Calculated properties

At the rev-vdW-DF2 level, Nb2Sn3S2Se8 in P3m1 shows a volume of 24 Å³ per atom. At the MACE-MPA-0 (machine-learned potential) level, Co2 Mn2 Y1 in #139 (-1% biaxial strain in the (110) plane) shows a volume of 15 Å³ per atom. At the PET-OMat-S (machine-learned potential) level, intermetallic YRu$_{3}$Ni$_{2}$ in P6/mmm shows a volume of 16 Å³ per atom. At the PET-OMat-S (machine-learned potential) level, intermetallic Sr$_{2}$Ca$_{3}$Pt$_{2}$ in C2/m shows a volume of 32 Å³ per atom. At the HSE level, Ag$_{2}$AsF$_{5}$O in Imm2 (+1% biaxial strain parallel to (001)) shows a volume of 18 Å³ per atom. At the MS2 level, copper cobalt tin sulfide (Cu$_{2}$CoSnS$_{4}$) in Fmm2 shows a volume of 19 Å³ per atom. Experimentally, Cu2CoSnS4 (I-42m) has a volume of 19.63 Å³/atom (diffraction). At the HSE level, CsCaSbCl6 in P312 shows a volume of 37 Å³ per atom. At the GGA-PBEsol level, SrHfSb in I4/mmm shows a volume of 28 Å³ per atom. At the PET-OMat-S (machine-learned potential) level, intermetallic PtCu$_{2}$ in P$\bar{3}$m1 shows a volume of 13 Å³ per atom. At the GGA-PBEsol level, AlAsCsH in P3m1 (+0.8% biaxial strain parallel to (0001)) shows a volume of 24 Å³ per atom. At the GGA-PBEsol level, intermetallic TiMnCo$_{4}$Pb$_{2}$ in P4/nmm shows a volume of 14 Å³ per atom. According to TPSS, MgPSbSn in I2$_{1}$2$_{1}$2$_{1}$ has a volume of 30 Å³ per atom. According to GGA-PBEsol, ordered Ti$_{1.5}$Zr$_{0.5}$InC in P$\bar{3}$m1 has a volume of 16 Å³ per atom. According to EAM (force field), intermetallic Fe$_{9}$CoPt$_{2}$ in C2/m (+4.5% biaxial strain parallel to (001)) has a volume of 12 Å³ per atom. According to r2SCAN+D3(BJ), AlSCl in R3m (+1.6% uniaxial strain along [11-20]) has a volume of 23 Å³ per atom. According to r²SCAN, strontium calcium hafnium oxide (Sr$_{3}$Ca$_{3}$HfO$_{8}$) in C2/m (uniaxial strain ∥ [001]: -2%) has a volume of 16 Å³ per atom.